## Mg<sub>3</sub>Sb<sub>2</sub> [P-3m1], uniaxial strain ∥ [11-20]: +2%
rSCAN results
volume per atom: 26 Å³ per atom
experimental value: unstrained Mg3Sb2 (P-3m1): volume 26.18 Å³/atom (diffraction)

## AlB<sub>2</sub>N<sub>2</sub>P [I-4m2]
SevenNet-0 (machine-learned potential) results
remark: doubtful: it relaxed to a cell whose proportions differ from the given one's by over 8%
C<sub>44</sub>: 89.76 GPa
ν<sub>H</sub>: 0.312
empirical-model Hv: 12.59 GPa
longitudinal wave speed c<sub>L</sub> in a polycrystal: 9.639 km s⁻¹
aggregate shear-wave velocity V<sub>S</sub>: 5.035 km s⁻¹
θ<sub>D</sub> from elastic constants: 804.6 K

## Ba<sub>3</sub>Li [Fm-3m]
PET-OMAD-S (machine-learned potential) results
B<sub>0</sub>: 7 GPa

## AgSn3 [P-3m1], on the lattice of AgIn3
PBEsol results
ρλ along the c-axis: 11.17 10⁻¹⁶ Ω m²